Benchmark for (NH4)2Cu(PO3F)2·2H2O (C2/m)

Volume
- expt.: 8.93 Å³/atom (293 K, diffraction)
- calculated, r2SCAN+U+rVV10: 8.53 Å³/atom
- calculated, r2SCAN+rVV10: 8.53 Å³/atom